VCoO3 in Pnma; r²SCAN; energy of formation -2.1 eV/atom
K2MnPF in P4/nmm; r²SCAN; calculated band gap 0.4 eV
MnCuK2F6 in I4/mmm; r2SCAN+U; density 3.71 g/cm³; energy above competing phases -3 meV/atom
sodium gadolinium tetrafluoride (NaGdF4) in P3; r²SCAN (remark: the magnetic order is undecided); net moment 1.2 μB/atom
Pt2Ca2Ge in C2/c; r²SCAN; density 8.57 g/cm³; energy above competing phases -37 meV/atom; cohesive energy 4.91 eV/atom; states at Fermi level 0.46 per eV per atom
BiK2O2Cl in P2/c; HSE06+D3; net moment 0.0 μB/atom
mercuric bromoiodide (HgIBr) in P212121; r2SCAN+rVV10; shear modulus 6 GPa; Young's modulus 15 GPa
cadmium metatitanate (CdTiO3) in R3c; r²SCAN; energy of formation -2.5 eV/atom; vs measured: CdTiO3 (R-3): formation enthalpy = -1231 kJ/mol (298 K, Barin's thermochemical tables)
WSrBa2O6 in C2/m; r2SCAN+rVV10; energy of formation -3.1 eV/atom
LiAuCl2 in I222; HSE; net moment 0.0 μB/atom
rock-salt caesium chloride; r2SCAN+rVV10; density 3.37 g/cm³; energy above competing phases 39 meV/atom; cohesive energy 3.35 eV/atom; vs measured: density = 3.23 g/cm³ (halite type, high-temperature phase); CsCl (Pm-3m): cohesive energy = 3.35 eV per atom (from formation heats)
Zr2Pb3S3 in P-6m2, non-spin-polarized; r²SCAN; volume 24 Å³/atom
Ni3Ca2Li3N3 in P-62m; r²SCAN; density 3.31 g/cm³; energy above competing phases 47 meV/atom; cohesive energy 3.91 eV/atom; states at Fermi level 0.33 per eV per atom
Ti4ZrN5 in C2/m; r²SCAN; energy of formation -1.9 eV/atom
AgF5 in P21/c; GGA-PBE; density 3.29 g/cm³; energy above competing phases 62 meV/atom; cohesive energy 2.01 eV/atom
Mn3YB2 in P6/mmm; GGA-PBE; volume 12 Å³/atom